ordered InP0.5As0.5 (P3m1, trigonal) by DFT-PBEsol (remark: doubtful: so small a gap may close between the k-points) => theoretical electronic band gap 0.06 eV
Zn2ZrTiO6 (R3, rhombohedral) by DFT (LDA) => electron effective mass m* 0.93 m0
InBAs2 (P-4m2) by PBE+D3(BJ) => elastic constant C44 51.69 GPa, ν (Hill average) 0.269, theoretical Vickers hardness (Hv, empirical model) 6.292 GPa, isotropic aggregate VP 4.847 km/s, polycrystalline shear wave velocity 2.726 km/s, elastic-constant Debye temperature TD 330.5 K
PbHgTe2 (R-3m, rhombohedral) by MACE-MPA-0 (machine-learned potential) => atomic volume 32.0 A^3/atom
corundum V2O3 (R-3c, rhombohedral) by DFT-PBE => highest spin moment of any atom 1.051 Bohr magnetons [lab value: ordered moment 1.2 μB (for V)]
LiH (Fm-3m), +1% biaxial strain in the (001) plane by AM05 => atomic volume 8.3 A^3/atom [lab value: unstrained LiH (Fm-3m): volume 8.16 Å³/atom (diffraction)]
Sn5SeTe4 (R-3m), +0.5% biaxial strain in the (0001) plane by DFT-PBEsol => length of lattice vector a 4.423 Å, c lattice constant 53.49 Å, mass density 6.502 g/cm3, average nearest-neighbour interatomic distance 3.101 Å, shortest center-to-vertex distance in the Sn coordination polyhedron 3.006 Å, longest Sn bond length in the first coordination shell 3.147 Å
CaNi2P2 (I4/mmm, tetragonal), in the unit cell of LaNi2P2 by DFT-PBEsol => D(E) averaged from about 0.2 eV below to about 0.2 eV above EF 0.472 states/eV per atom, ħω_p (directional average) 4.497 eV, intraband plasma energy for polarisation parallel to the basal plane 4.217 eV, Drude ħω_p (c-axis component) 5.010 eV, bulk resistivity × MFP, directional mean 12.76 10⁻¹⁶ Ω m², ρ0λ within the basal plane 14.04 10⁻¹⁶ Ω m²
Zr2TiN2O (I4/mmm, tetragonal) by SevenNet-l3i5 (machine-learned potential) => atomic volume 11.5 A^3/atom
Hg2ZnS2Se (P3m1, trigonal), ε_[1-100] = -3%, uniaxial by Stillinger-Weber (force field) => lowest zone-center optical phonon frequency (negative if imaginary) 44.79 cm-1
SnPbO3 (Amm2), -1.2% biaxial strain in the (001) plane by DFT (LDA) => hole conductivity effective mass (directional harmonic mean) 0.786 m0, average in-plane stress (tensile positive) -3.755 GPa
IrRhCo2 (R-3m, rhombohedral) by MACE-MPA-0 (machine-learned potential) (remark: without LO-TO splitting) => ω_max(Γ) 232 cm-1
Li2InSb (P4/mmm, tetragonal), biaxially strained by +0.8% in the (001) plane by SCAN => theoretical electronic band gap 0.00 eV
K2LiBiCl6 (P4/mmm, tetragonal) by PET-OMat-S (machine-learned potential) => elastic constant C11 58.42 GPa, elastic constant C12 9.22 GPa, elastic constant C13 8.17 GPa, elastic constant C33 18.78 GPa, elastic constant C44 -1.66 GPa
Cd3S2Se (I-4m2, tetragonal) by HSE06+D3(BJ) => theoretical smallest direct gap 1.923 eV
1T-NiTe2 (P-3m1), -3% uniaxial strain along [0001] by PBE+D3(BJ) (remark: doubtful) => E_strained − E_unstrained 4.686 meV per atom
NaLiTaNbO6 (R3), +1% uniaxial strain along [1-100], other dimensions held by PBE0@PBE => theoretical smallest direct gap 5.759 eV
BiAlO3 (R-3c, rhombohedral), under an applied pressure of 2 GPa by DFT-PBEsol => atomic volume 10.6 A^3/atom
MoN (P63/mmc, hexagonal), sheared by +5.4% between the [1-100] and [0001] axes by vdW-DF2 => D(E) averaged from about 0.2 eV below to about 0.2 eV above EF 0.479 states/eV per atom, E_strained − E_unstrained 15.98 meV per atom, stress in shear 8.378 GPa
ordered Hf0.25Ti0.75N (Cmmm, orthorhombic) by DFT (LDA) => D(E) averaged from about 0.2 eV below to about 0.2 eV above EF 0.424 states/eV per atom
KAgSnF6 (F-43m, cubic) by DFT-PBEsol => electron effective mass m* 0.51 m0
InAlO3 (R3m, rhombohedral) by HSE06@PBE => theoretical electronic band gap 3.89 eV
WFe2Al (I4/mmm, tetragonal) by DFT-PBE => atomic volume 12.7 A^3/atom
Zn5SSe3Te (Imm2), -0.8% biaxial strain in the (001) plane by DFT (r2SCAN) => theoretical smallest direct gap 1.457 eV